DFT results

According to r2SCAN, diyttrium carbide electride (-0.75% biaxial strain in the (10-10) plane) has a cell volume per atom of 22.9 Å³/atom. In the lab, unstrained Y2C (R-3m) shows a volume of 22.71 Å³/atom (diffraction).

According to MACE-MPA-0 (machine-learned potential), Ge5 S8 Sn3 [#8] (Cm order with 25% unlike pairs) has a cell volume per atom of 22.7 Å³/atom.

At the MS0 level, Ga1 Hf4 S8 [#216] shows a cell volume per atom of 21.7 Å³/atom.

At the MACE-MPA-0 (machine-learned potential) level, Ca1 Hf3 O9 Pb2 [#65] shows a cell volume per atom of 14.2 Å³/atom.

At the ωB97X level, Br3 K1 Yb1 [#221] shows a cell volume per atom of 36.3 Å³/atom.

At the LDA level, Au2 F8 Mg1 [#97] shows a cell volume per atom of 12.6 Å³/atom. In experiments on Au2 F8 Mg1 (P21/c), the volume is 14.02 Å³/atom (diffraction).

At the r2SCAN level, Er1 Ir1 Si3 [#107] shows a cell volume per atom of 17.0 Å³/atom.

According to r²SCAN+D3(BJ), C3H12GaN [#160] (at 4 GPa) has a cell volume per atom of 7.4 Å³/atom. As measured, C3H12GaN (R3m) at ambient pressure has a volume of 9.78 Å³/atom (150 K, diffraction).

According to SevenNet-l3i5 (machine-learned potential), TaTi [P4/nmm] (+1.5% biaxial strain in the (100) plane) has a cell volume per atom of 17.8 Å³/atom.

At the PBEsol level, Nb1 O12 Ru1 Sr8 [#148] shows a cell volume per atom of 14.8 Å³/atom.

According to r²SCAN+D3(BJ), Hf1 Se10 Sn4 [#164] (-3% uniaxial strain along [1-100]) has a cell volume per atom of 25.7 Å³/atom.

At the PET-OMAD-S (machine-learned potential) level, As6 Ga4 In3 Sb1 [#160] (+2% biaxial strain in the (0001) plane) shows a cell volume per atom of 26.7 Å³/atom.

According to HSE12s, antiperovskite Ca3SnO [#221] (-1.5% uniaxial strain along [111]) has a cell volume per atom of 22.3 Å³/atom. As measured, unstrained Ca3SnO (Pm-3m) has a volume of 22.59 Å³/atom (diffraction).

According to optB88-vdW, B1 Sb2 Sc4 [#139] has a cell volume per atom of 22.0 Å³/atom.

According to PBEsol, Nb1 Sn2 [#70] (at 1 GPa) has a cell volume per atom of 21.7 Å³/atom. As measured, Nb1 Sn2 (Fddd) at ambient pressure has a volume of 22.12 Å³/atom (diffraction).

According to MACE-MPA-0 (machine-learned potential), Ba2 Bi1 O6 Ru1 [#225] (remark: not the ground state) has a cell volume per atom of 15.9 Å³/atom. In experiments on Ba2 Bi1 O6 Ru1 (Cmcm), the volume is 15.85 Å³/atom (293 K, diffraction).